A15 Ti3Ir (space group Pm-3n, No. 223)
functional: r²SCAN
cell volume per atom: 15.6 Å3/atom
observed: volume = 15.64 Å³/atom (diffraction)

CuHg2GaS4 (space group C2)
functional: SevenNet-l3i5 (machine-learned potential)
cell volume per atom: 22.8 Å3/atom

BaCaZn2 (space group R3m, No. 160)
functional: HSE06
ΔH_f: -0.16 eV/atom

La3Pt7Pd2 (space group R-3m, No. 166)
functional: SG4
ΔH_f: -0.90 eV/atom

K2NaZrOF5 (space group I4mm, No. 107)
functional: SCAN+rVV10
remark: doubtful: it includes the strain energy of another functional's geometry
ΔH_f: -3.41 eV/atom

BeZn2SeTe2 (space group Imm2, No. 44)
functional: SevenNet-0+D3(BJ) (machine-learned potential)
Hill-averaged shear modulus G_H: 14.94 GPa
Young's modulus E in the Hill approximation: 40.97 GPa
polycrystalline Poisson's ratio ν (Hill average): 0.371
longitudinal wave velocity of the polycrystalline aggregate: 3.643 km/s
isotropic aggregate V_S: 1.649 km/s
Debye temperature Θ_D from the average sound velocity: 192.2 K

CH3Cl3Sn (space group Pnma, No. 62)
functional: HSE06+D3(BJ)
calculated band gap: 5.11 eV

Mn2CoIn (space group F-43m, No. 216), (001) in-plane biaxial strain of -1.2%
functional: PET-OMat-S (machine-learned potential)
cell volume per atom: 14.5 Å3/atom